Computed values

Q: What does DFT (PBE) give for Cs2LiMnC6N6 (No. 225) (-1% [110] uniaxial strain)?
A: The volume is 19.2 Å3/atom.
In the lab, unstrained Cs2LiMnC6N6 (Fm-3m) shows a volume of 18.96 Å³/atom (diffraction).